First-principles data

We ran r²SCAN on tetragonal InV2O4 (space group I41/amd) and found that its magnetization M is 0.00 Bohr magnetons per atom.
When a two-dimensional crystal of AlSe is calculated with MACE-MPA-0 (machine-learned potential), the E_form is -0.72 eV/atom.
We ran GFN1-xTB (tight binding) on B1 BeTe and found that its V/N is 17.4 A^3/atom.
We ran CHGNet 0.3.0 (machine-learned potential) on face-centered cubic Cu (+1.6% biaxial strain parallel to (001)) and found that its E_strained − E_unstrained is 1.473 meV per atom and its mean biaxial stress (tension positive) is 1.252 GPa.
We ran PET-OMAD-S (machine-learned potential) on monoclinic Ni3PdGeSi3 (space group Pm) and found that its V/N is 12.9 A^3/atom.
We ran GGA-PBE on Cd4Bi6ICl (space group C2) (remark: doubtful: the gap is so narrow that the bands may be inverted) and found that its m_h* (harmonic average over directions) is 0.253 m0.
We ran MACE-MPA-0+D3(BJ) (machine-learned potential) on 2H-GaSb (uniaxial ε_[0001] = -1.5%, ε_⊥ = 0) (remark: without LO-TO splitting) and found that its highest-frequency Γ mode without LO–TO splitting is 220 cm⁻¹. Measurements on unstrained GaSb (zinc blende, F-43m) find a highest zone-centre phonon of 225.6 cm⁻¹ (Raman scattering).
We ran r²SCAN on TiNbN2 (space group P4/mmm) (+1.6% biaxial strain in the (110) plane) and found that its density of electronic states g(E) within roughly 0.2 eV on either side of the Fermi level is 0.488 states/eV per atom, its E_strained − E_unstrained is 11.28 meV per atom and its mean biaxial stress (tension positive) is 10.92 GPa.
We ran SevenNet-l3i5 (machine-learned potential) on tetragonal Hf2PbSrO6 (space group P4/mmm) (remark: without LO-TO splitting) and found that its highest-frequency Γ mode without LO–TO splitting is 734 cm⁻¹.
When monoclinic ZrS2 (space group P21/c) (+0.8% biaxial strain parallel to (010)) is calculated with GGA-PBEsol, the unit-cell edge length a is 6.081 Å, the length of lattice vector b is 6.299 Å, the unit-cell parameter c is 6.344 Å, the ρ is 4.302 g/cm3, the average distance from each atom to its closest neighbor is 2.514 Å and the min. S–1NN distance is 2.463 Å. As measured, unstrained ZrS2 (P-3m1) has a density of 3.82 g/cm³ (pycnometry).
We ran HSE06@PBE on ZrGeO4 (space group Cmmm) (+3% uniaxial strain along [100]) and found that its calculated band gap is 3.13 eV.
When orthorhombic ordered AuCl0.5Br0.5 (space group Amm2) is calculated with GGA-PBEsol, the ρ is 10.15 g/cm3, the average distance from each atom to its closest neighbor is 2.745 Å, the unit-cell edge length a is 3.559 Å, the length of lattice vector b is 4.020 Å and the first-shell ⟨d⟩ at the Au site is 2.892 Å.
We ran GGA-PBEsol on orthorhombic Si4CGe3 (space group Amm2) (ε_[010] = -0.8%, uniaxial) and found that its calculated band gap is 0.00 eV.
When rhombohedral YKS2 (space group R-3m) is calculated with HSE, the calculated band gap is 3.36 eV. In experiments on YKS2 (R-3m), the band gap is 4.01 eV (doped, band edge in photoluminescence excitation).
We ran LDA on RbNiF3 (space group Pm-3m) and found that its V/N is 12.4 A^3/atom. Measurements on RbNiF3 (P63/mmc) find a volume of 14.09 Å³/atom (diffraction).
When hexagonal CuNb (space group P63/mmc) is calculated with GGA-PBEsol, the E_form is 0.58 eV/atom.
When rhombohedral AlScO3 (space group R3c) is calculated with MACE-MPA-0+D3(BJ) (machine-learned potential), the lowest zone-centre optic mode frequency (negative when imaginary) is 231.9 cm⁻¹.
When monoclinic Zn4CdMg3O8 (space group Pm) is calculated with HSE06@PBE, the calculated E_g (direct) is 2.548 eV.
We ran GGA-PBEsol on trigonal CdBeNCl (space group P3m1) (at 5 gigapascals) and found that its lowest zone-centre optic mode frequency (negative when imaginary) is 30.64 cm⁻¹.
When a two-dimensional crystal of SnCuO2 (both in-plane lattice constants changed by +0.75%) is calculated with PET-MAD-S 1.6 (machine-learned potential), the E_strained − E_unstrained is 1.454 meV per atom and the average in-plane stress (tensile positive) is 0.853 N/m.
We ran GGA-PBEsol on tetragonal AlBP2 (space group P-4m2) (remark: without LO-TO splitting) and found that its highest-frequency Γ mode without LO–TO splitting is 666 cm⁻¹.
We ran GGA-PBEsol on cubic Co2Hf (space group Fd-3m) and found that its total DOS at the Fermi energy is 1.313 states/eV per atom.
When Ir4Pd4GeSi7 (space group Pm) is calculated with GGA-PBE, the V/N is 15.0 A^3/atom.
We ran GGA-PBE on Fe4Ni8As5 (space group C2/m) and found that its V/N is 12.4 A^3/atom.
We ran GGA-PBEsol on Cu2NiPb (space group Fm-3m) (remark: without LO-TO splitting) and found that its highest-frequency Γ mode without LO–TO splitting is 176 cm⁻¹.
We ran rev-vdW-DF2 on orthorhombic ordered CdS0.5Se0.5 (space group Amm2) and found that its E_form is -0.43 eV/atom.
We ran PET-MAD-S 1.6 (machine-learned potential) on trigonal Mg4SrBaAs4 (space group P-3m1) and found that its stiffness matrix element C44 is 39.75 GPa.
When orthorhombic VTi (space group Cmmm) is calculated with LDA, the calculated band gap is 0.00 eV.
When triclinic HfCa4N4 (space group P-1) (+1% biaxial strain parallel to (100)) is calculated with PET-OMat-S (machine-learned potential), the V/N is 17.3 A^3/atom.
When wurtzite CdTe is calculated with GGA-PBE, the unit-cell edge length a is 4.676 Å, the unit-cell parameter c is 7.665 Å, the ρ is 5.492 g/cm3, the average distance from each atom to its closest neighbor is 2.866 Å, the min. Cd–1NN distance is 2.866 Å and the longest Cd bond length in the first coordination shell is 2.871 Å. Experimentally, CdTe (P63mc) has a = 4.57, c = 7.47 Å (wurtzite, 298 K) and a density of 5.9 g/cm³ (wurtzite, 300 K).
We ran LDA on trigonal V2Ti3S2Se8 (space group P3m1) and found that its calculated band gap is 0.00 eV.
When tetragonal FeF2 (space group P42/mnm) is calculated with GGA-PBE, the density of electronic states g(E) within roughly 0.2 eV on either side of the Fermi level is 0.470 states/eV per atom, the spin polarisation near the Fermi level is -100 % and the maximum local spin moment is 3.430 μ_B. Experimentally, it has an ordered moment of 4 μB (for Fe, 23 K).